Calculated properties

crystal, symmetry, method, result, experiment
TlI2, P-1, r2SCAN meta-GGA, electronic contribution to the dielectric constant 8.29, -
KSbS₂, C2/c, r2SCAN+rVV10, crystal density 3.26 g cm⁻³; cohesion energy 3.34 eV per atom, density = 3.19 g/cm³ (direct density measurement)
RbNaI₂O₆, Pc, r2SCAN meta-GGA, crystal density 4.33 g cm⁻³; formation energy with respect to competing phases 34 meV per atom; cohesion energy 3.09 eV per atom, -
Be₃Mo₂, Fdd2, "a learned potential, on a structure that the potential relaxed and DFT didn't", "MLIP-relaxed volume (no DFT relaxation) 10.73 Å^3/atom; MLIP formation energy (MLIP-relaxed structure, no DFT relaxation) -0.185 eV per atom; machine-learned force field energy above the hull of competing phases (MLFF-optimised geometry, not optimised by DFT) 80 meV per atom", -
IrCa₂H₆, Fm-3m, r2SCAN meta-GGA, magnetization M 0.00 μB per atom, -
BaGa2SiS6, P1, HSE06 hybrid DFT, calculated bandgap energy 3.75 eV, "BaGa2SiS6 (alloy, R3): band gap = 3.75 eV"
CsAgZnTe2, Cmme, r2SCAN+rVV10, formation enthalpy -0.71 eV per atom, -
LuYRh2, Fm-3m, GGA-PBE, crystal density 9.94 g cm⁻³; formation energy with respect to competing phases 5 meV per atom; cohesion energy 5.83 eV per atom; DOS at the Fermi level 0.43 per eV per atom, -
LiMg, Fd-3m, r2SCAN meta-GGA, elastic shear modulus 11.5 GPa; tensile modulus 30.1 GPa, -
HfNF, P4/nmm, HSE06 hybrid DFT, "calculated smallest direct band-gap energy E_g,dir 4.33 eV; crystal density 9.71 g cm⁻³", -
Ti₂NaCO₂, P-3m1, r2SCAN meta-GGA, V/N 10.4 Å^3/atom, -
NaBF₄, P6₂22, r2SCAN+rVV10, V/N 13.3 Å^3/atom, NaBF4 (Cmcm): volume = 12.11 Å³/atom (diffraction)
InSBr, Pmmn, optB86b-vdW, formation enthalpy -0.70 eV per atom, -
Hf₂SbTe, P-6m2, anisotropic Eliashberg theory in PBEsol, T_c (aniso. Eliashberg) 1.0 K, -
MoWB₂, I4₁md, r2SCAN meta-GGA, formation enthalpy -0.46 eV per atom, -
Au₃PtCs₄, P-3m1, "r2SCAN+rVV10, from the optical spectrum", intraband plasma frequency 3.12 eV, -
Bi₃ThTe, P4/nmm, "r2SCAN, for the best-conducting or the mean polarisation", lowest plasmon energy for the most conductive or the average polarisation 15.64 eV, -
In₄Pt₄Ca₃, I-43m, r2SCAN meta-GGA, calculated bandgap energy 0.00 eV, -
PdCs₂Se₂, Immm, r2SCAN+rVV10, formation enthalpy -1.08 eV per atom, -
HfPbF₆, R-3, r2SCAN meta-GGA, crystal density 4.88 g cm⁻³; formation energy with respect to competing phases 63 meV per atom; cohesion energy 5.29 eV per atom, -
KCaCoH6, F-43m, r2SCAN meta-GGA, d_h 0.0 pC/N; maximum shear piezoelectric coefficient 31.1 pC/N; largest squared coupling factor of the thickness-shear mode 19.0 %, -
InP3, R-3m, isotropic Eliashberg theory in PBEsol, isotropic Migdal–Eliashberg critical temperature 0.0 K, -
AlTi₂ScC, P4/mbm, r2SCAN+rVV10, formation energy with respect to competing phases 34 meV per atom; DOS at the Fermi level 0.66 per eV per atom, -
SnLaLi, F-43m, r2SCAN meta-GGA, formation enthalpy -0.63 eV per atom, -